Computed values

BaCuAgSb₂ (P4/nmm, tetragonal); r²SCAN+rVV10; computed E_g^SOC: 0.00 eV
Ca2Pd4SbAs3 (P-4m2); HSE06; computed E_g^SOC: 0.00 eV
Y12Co5Bi (Immm); r2SCAN; computed E_g^SOC: 0.00 eV
CuPt-ordered In₂SbAs (R3m, rhombohedral); HSE06; computed E_g^SOC: 0.00 eV [measured: InAs0.50Sb0.50 (alloy, zinc blende, F-43m): band gap = 0.11 eV (film, 5 K, magneto-infrared transmission)]
Hf2TiRh5 (Pbam); r2SCAN; computed E_g^SOC: 0.00 eV
Ba5Ag2Au5 (C2/m); r2SCAN; computed E_g^SOC: 0.00 eV
ScGeTe₃ (P2₁/m, monoclinic); HSE06; computed E_g^SOC: 0.00 eV
Ba₂Au₆SnSi (R-3m, rhombohedral); r2SCAN; computed E_g^SOC: 0.00 eV
Y4Te3S (R-3m); HSE06; computed E_g^SOC: 0.00 eV
Hf3Fe4Ge4 (Immm); r2SCAN; computed E_g^SOC: 0.00 eV
Rb2CeSnTe4 (P2/m); r²SCAN+rVV10; computed E_g^SOC: 0.00 eV
Ra₂AmWO₆ (Fm-3m, cubic); r²SCAN+U; computed E_g^SOC: 0.00 eV